Calculations on AlN3Sc2 (P21/m) with r2SCAN+D3(BJ)-ATM (remark: doubtful) yield an electron effective mass of 0.33 m0.
With DFT-LDA, we obtain for cubic BAs (F-43m) a theoretical band gap of 1.24 eV. In experiments on it, the band gap is 1.82 eV (cubic (zinc blende), single crystal, 300 K, UV-visible absorption).
With GGA-PBE, we obtain for a neutral Ti-on-Al antisite (site 1 of 2) in TaTiAl6 (P-6m2) (24-atom cell, from the pure elements) (remark: doubtful: it includes the strain energy of another functional's geometry) a defect formation enthalpy ΔH_f of -0.32 eV.
With GGA-PBEsol, we obtain for carbon at the nitrogen position (C_N) (site 2 of 4) in GaN6Sc4Y (P2/m) (1 in 12) a cell length a of 5.536 Å, a unit-cell edge length b of 3.190 Å, a cell length c of 7.892 Å, a doped-site bond distance d_avg, averaged over the 6 nearest neighbours of 2.264 Å and a ΔV_atom/V_atom of 1.283 %.
Calculations on AsIn3P2 (C2221) with GGA-PBE yield an atomic volume of 27.4 Å3/atom.
With MACE-MPA-0 (machine-learned potential), we obtain for gold at the rhodium position (Au_Rh) in C16 RhZr2 (1 in 8) a substitution energy E_sub of 0.61 eV.
With DFT-LDA, we obtain for a free-standing 2D crystal of berndtite (S2Sn) (P-3m1) (2 layers) a CBM depth below vacuum of 5.54 eV. When S2Sn (P-3m1) is measured, the electron affinity is 4.16 eV (single crystal, 300 K, slight surface contamination, possible band bending, XPS and IPES).
With GGA-PBEsol, we obtain for Al3GaAs3Sb (Pm) a Hill-averaged shear modulus G_H of 36.95 GPa, an E_Hill of 93.43 GPa, a highest Γ-point phonon frequency of the simulation cell of 363.1 1/cm, a formation energy referenced to the Pmm2 phases of Al4As3Sb and Ga4As3Sb of 2.651 meV atom⁻¹, a Hill-averaged Poisson ratio of 0.264 and a Vickers hardness (empirical model) of 5.579 GPa.
With r²SCAN, we obtain for Mo substituting for W (next to 10 Si) in W2GeSi3 (Cmmm) (1 in 8) a substitution energy E_sub of -0.49 eV.
Calculations on a neutral indium antisite on the gallium site (In_Ga) (site 1 of 4) in GaInN2 (P3m1) (48-atom cell, from the pure elements) with GGA-PBEsol yield a defect formation enthalpy ΔH_f of 0.91 eV.
Calculations on a neutral lithium antisite on the beryllium site (Li_Be) in BeCuIrLi (F-43m) (32-atom cell) with r²SCAN yield a mean outward NN displacement Δr around the defect of 0.053 Å and a maximum host-atom displacement Δr_max of 0.073 Å.
Calculations on gallium at the tin position (Ga_Sn) in C5Si4Sn (R3m) (1 in 4) with GGA-PBE (remark: doubtful) yield a substitution energy E_sub of -1.31 eV.